Calculated properties

Compound  Symmetry  Functional  Remark  E_form [eV atom⁻¹]  measured
Ga2Tl2SeTe3  Pma2  PET-OMAD-S (machine-learned potential)  -  -0.37  -
VTi3O8  Cm  PBEsol  -  -2.93  -
Al3CuNiCo  Cmcm  PET-OMat-S (machine-learned potential)  -  -0.32  -
CsRbTl2Cl6  F-43m  r2SCAN  -  -1.52  -
Zn2Mn3Cr3C2  P-4m2  r2SCAN+rVV10  doubtful  -0.02  -
SnSi6C7  R3m  PBEsol  -  -0.04  -
RuPbO3  Pm-3m  LDA  doubtful: it includes the strain energy of another functional's geometry  -1.40  -
TiPbO2S  P4/mmm  LDA  -  -2.15  -
Ga3SbN4  Amm2  PBE  doubtful: it includes the strain energy of another functional's geometry  0.08  -
WTiSi4  F222  LDA  doubtful: it includes the strain energy of another functional's geometry  -0.52  -
PbCdCs2Cl6  Fm-3m  PET-MAD-S 1.6 (machine-learned potential)  -  -1.80  -
MnLa2Ba2O6  I4/mmm  vdW-DF-C09  doubtful: it includes the strain energy of another functional's geometry  -2.96  -
MoTaC2  P4/mmm  LAK  doubtful: it includes the strain energy of another functional's geometry  -0.24  -
MnCoNi6  P4/mmm  PBE  -  -0.04  -
GeSc4Te7  P-3m1  r2SCAN  doubtful: it includes the strain energy of another functional's geometry  -1.15  -
LaCaNaI6  P312  AM05  -  -1.76  -
NiAsS3  C2/m  LDA  doubtful: it includes the strain energy of another functional's geometry  -0.24  -
SnSe  P6_3/mmc  SevenNet-0 (machine-learned potential)  doubtful: it includes the strain energy of another functional's geometry  -0.40  SnSe (Pnma): formation enthalpy = -91 kJ/mol (298 K, thermochemical tables)
SnTi3O4  Imm2  r2SCAN  doubtful: it includes the strain energy of another functional's geometry  -2.28  -
NaCl-type SrSe  -  PBEsol  -  -2.07  formation enthalpy = -385.8 kJ/mol (298 K)
cubic perovskite MgNaF3  -  SevenNet-l3i5 (machine-learned potential)  -  -3.24  MgNaF3 (Pnma): formation enthalpy = -1716 kJ/mol, or -3.557 eV/atom (298 K)
GeInSb3Te7  P3m1  PET-OMat-S (machine-learned potential)  doubtful: it includes the strain energy of another functional's geometry  -0.15  -
MgCd2ZnO4  Pmmm  MACE-MPA-0 (machine-learned potential)  -  -1.53  -
WGeTi  C2/m  MACE-MPA-0 (machine-learned potential)  doubtful  -0.17  -
GeSiO4  Cmmm  revPBE  -  -1.85  -
MoWO6  P4/mmm  LDA  doubtful: it includes the strain energy of another functional's geometry  -2.34  -
PtZrGe  F-43m  r2SCAN  -  -1.13  -
Ni6FeMn  P4/mmm  LAK  doubtful: it includes the strain energy of another functional's geometry  -0.14  -
InAgRbCsCl6  F-43m  LDA  -  -1.78  -
Hg2SSe  Amm2  LDA  doubtful: it includes the strain energy of another functional's geometry  -0.04  -
Cu3Co3Sb2  P4mm  PBEsol  -  0.10  -
HfTiGe2O8  I-4  MACE-MPA-0 (machine-learned potential)  -  -2.56  -